formula & space group & system & lab value & functional & remark & result \\
\hline
rhombohedral ordered Mg$_{0.4}$Cd$_{0.2}$Zn$_{0.4}$O & R3m & Fe$_{\mathrm{Zn}}$ center (site 2 of 2), 16.7% Fe substitution & - & r2SCAN & doubtful: the k-mesh, or the interpolation on it, may be too coarse & mean dopant–neighbour distance over the 4 closest atoms 1.950 Å \\
tetragonal SnSi$_{2}$Ge$_{3}$ & I$\bar{4}$m2 & - & - & PBE & - & calculated HOMO-LUMO energy gap ΔE$_{HL}$ 0.136 eV \\
cotunnite-type CaH2 & Pnma & (010) surface, 7.1 Å film & - & HSE06 & doubtful: the step to a band edge, which was taken from another method's bands, may not hold here & calculated lowest direct band-gap energy E$_{dir}$ 3.986 eV \\
wurtzite silicon carbide & - & (11$\bar{2}$0) surface, H-capped slab of thickness 9.3 Å & bulk SiC (2H, P63mc): band gap 3.2 eV & PBE & - & calculated bandgap 2.9 eV \\
ZnSnBi2 & R3m & neutral Sn vacancy, 28-atom cell, from the pure elements & - & WC & doubtful: it includes the strain energy of another functional's geometry & formation enthalpy 1.7 eV \\
tetragonal LaSiGeNbO$_{8}$ & I$\bar{4}$m2 & - & - & r2SCAN & - & formation energy per atom -2.8 eV/atom \\
monoclinic Ti$_{5}$Te$_{2}$Se$_{2}$ & C2/m & - & - & PET-OMat-S (machine-learned potential) & - & min. optical phonon freq. at Γ (imag. as negative) 85.89 cm⁻¹ \\
zinc-blende cadmium oxide & - & Cd$_{\mathrm{i}}^{×}$ center, O-rich environment, 32 atoms per supercell & - & SevenNet-l3i5 (machine-learned potential) & - & formation enthalpy 4.1 eV \\
monoclinic HfSnS$_{2}$Se$_{2}$ & Cm & - & - & PBE+D3(BJ) & - & mean density of states in a window of roughly ±0.2 eV centred on E$_{F}$ 0.175 states/eV per atom \\
CrB-type calcium monosilicide & Cmcm & (001) surface, 9.7 Å thick layer & - & PBEsol & - & γ$_{surf}$ 0.9 J m⁻² \\
orthorhombic WP$_{2}$ (tungsten diphosphide) & Cmc2$_{1}$ & (010) surface, 11.2 Å thick layer & - & LDA & doubtful: it includes the strain energy of another functional's geometry & γ$_{surf}$ 1.8 J m⁻² \\
rhombohedral NiFe & R$\bar{3}$m & (10$\bar{1}$0) surface, 3.6 Å thick layer & - & PBE & - & workfunction 4.2 eV \\
wurtzite zinc selenide & P6$_{3}$mc & (11$\bar{2}$0) surface, 6.0 Å thick layer & ZnSe (F-43m): electron affinity 4.06 eV & HSE06@PBE & - & electron affinity χ 3.3 eV \\
TiV3O8 & C2/m & Bi substituting for V (site 2 of 2), 1 in 9 & - & HSE03 & - & net spin magnetization integrated over the cell 7 μB; highest spin magnetic moment among all atomic sites 0.816 μB \\
β-nickel monoaluminide & - & (110) surface, 12.3 Å thick layer & - & MEAM (force field) & - & γ$_{surf}$ 1.7 J m⁻² \\
tetragonal Y$_{2}$InCu & P4/mmm & - & - & LDA & - & mean density of states in a window of roughly ±0.4 eV centred on E$_{F}$ 0.871 states/eV per atom; E$_{mix}$ (ref. YCu and YIn, both Pm$\bar{3}$m) 73.13 meV per atom \\
orthorhombic LuLaTe$_{6}$ & Amm2 & sheet, 2L & - & optB88-vdW & - & workfunction 5.1 eV \\
chalcopyrite copper indium diselenide & I$\bar{4}$2d & - & Poisson's ratio 0.35 (polycrystal, 295 K, from pulse-echo speeds of sound), longitudinal speed of sound 3.77 km/s (diamond-like, literature experiment), transverse speed of sound 1.982 km/s (polycrystal, 295 K, ultrasonic pulse-echo), Debye temperature 222 K (calorimetric, low-temperature heat capacity) & LDA & doubtful & C44 34.01 GPa; Poisson's ratio (Voigt–Reuss–Hill average) 0.343; v$_{L}$ (polycrystal) 4.120 km s⁻¹; speed of sound (shear waves, polycrystal) 2.013 km s⁻¹; Debye temperature Θ$_{D}$ from the average sound velocity 234.6 K \\
CdI2-type hafnium disulfide & - & - & - & PBE & - & calculated lowest direct band-gap energy E$_{dir}$ 1.879 eV \\
monoclinic ordered Cs$_{1.5}$K$_{4.5}$ZnSe$_{4}$ & Cm & - & - & PET-OMat-S (machine-learned potential) & - & speed of sound (shear waves, polycrystal) 1.609 km s⁻¹; Debye temperature Θ$_{D}$ from the average sound velocity 162.4 K \\
cubic ordered Ta$_{0.5}$Nb$_{0.5}$Co$_{3}$ & Fm$\bar{3}$m & Zr$_{\mathrm{Ta}}$ center, substitution level 1/4 & - & r²SCAN+rVV10 & - & mean density of states in a window of roughly ±0.4 eV centred on E$_{F}$ 0.871 states/eV per atom \\
PtS2 & Pa-3 & (110) surface, 10.3 Å film & - & r2SCAN & - & workfunction 5.7 eV \\
trigonal SnSTe & P3m1 & H$_{\mathrm{i}}^{×}$ center, 24-atom host supercell & - & LDA & - & mean density of states in a window of roughly ±0.4 eV centred on E$_{F}$ 0.400 states/eV per atom \\
trigonal ordered Hf$_{0.5}$Zr$_{0.5}$SeTe & P3m1 & Zr$_{\mathrm{Hf}}^{×}$ center, 24-atom host supercell & - & PBE+D3(BJ) & - & mean density of states in a window of roughly ±0.4 eV centred on E$_{F}$ 0.247 states/eV per atom \\
rhombohedral ordered Zr$_{0.5}$Ti$_{0.5}$N & R$\bar{3}$m & W$_{\mathrm{Zr}}$ center, 25% W substitution & - & PBE & - & mean density of states in a window of roughly ±0.4 eV centred on E$_{F}$ 0.413 states/eV per atom \\
orthorhombic CaAg & Cmcm & (001) surface, 4.6 Å thick layer & - & LDA & doubtful: it includes the strain energy of another functional's geometry & γ$_{surf}$ 0.8 J m⁻² \\
trigonal ordered In$_{0.5}$Al$_{0.5}$As$_{0.5}$Sb$_{0.5}$ & P3m1 & - & - & HSE06 & - & calculated bandgap 0.6 eV \\
monoclinic ordered Hf$_{0.25}$Ti$_{0.75}$N & C2/m & O$_{\mathrm{i}}^{×}$ center, 32-atom host supercell & - & PBEsol & - & mean density of states in a window of roughly ±0.4 eV centred on E$_{F}$ 0.366 states/eV per atom \\
B1 lead sulfide & - & In$_{\mathrm{Pb}}$ center, 25% In substitution & - & PBE & - & unit cell dimension a 5.952 Å; mean dopant–neighbour distance over the 6 closest atoms 2.976 Å; relative variation of the volume per atom -2.757 % \\
monoclinic ordered MgSn$_{0.5}$Si$_{0.5}$As$_{2}$ & C2 & -3% biaxial strain in the (110) plane & - & HSE06@PBE & - & calculated largest energy gap near the Fermi level 1.797 eV; calculated HOMO-LUMO energy gap ΔE$_{HL}$ 1.797 eV \\
CdSnTe3 & R3m & (11-20) surface, 4.4 Å film & - & LDA & - & electron affinity χ 4.2 eV \\
orthorhombic InI (indium(I) iodide) & Cmcm & (001) surface, 4.7 Å thick layer & - & LDA & - & electron affinity χ 3.6 eV \\